Calculated properties

Li2CoO3 [Fddd] by r²SCAN+U → B 133 GPa, shear modulus G 94 GPa, E 229 GPa
CsAlTiO4 [F-43m] by r²SCAN → B 97 GPa, shear modulus G 30 GPa, E 82 GPa
Mn4Co3Al [Im-3m] by r²SCAN → B 169 GPa, shear modulus G 108 GPa, E 267 GPa
ZrNiGa [P-62m] by r²SCAN → B 154 GPa, shear modulus G 84 GPa, E 213 GPa
K2CuF4 (potassium tetrafluorocuprate(II)) [Cmce] by r²SCAN+rVV10 → B 47 GPa, shear modulus G 21 GPa, E 55 GPa [experiment: K2CuF4 (tetragonal): bulk modulus = 37.63 GPa (298 K, adiabatic, Hill average of single-crystal constants, Brillouin scattering), shear modulus = 20.28 GPa (298 K, Hill average of measured single-crystal constants, Brillouin scattering)]
Li4In [R-3m] by r²SCAN → B 22 GPa, shear modulus G 14 GPa, E 36 GPa
CsCuNi2S4 [Cmmm] by r²SCAN → B 24 GPa, shear modulus G 7 GPa, E 19 GPa
Chevrel-phase SnMo6S8 by GGA-PBEsol → B 88 GPa, shear modulus G 35 GPa, E 93 GPa [experiment: bulk modulus = 84 GPa (high-pressure synchrotron powder diffraction)]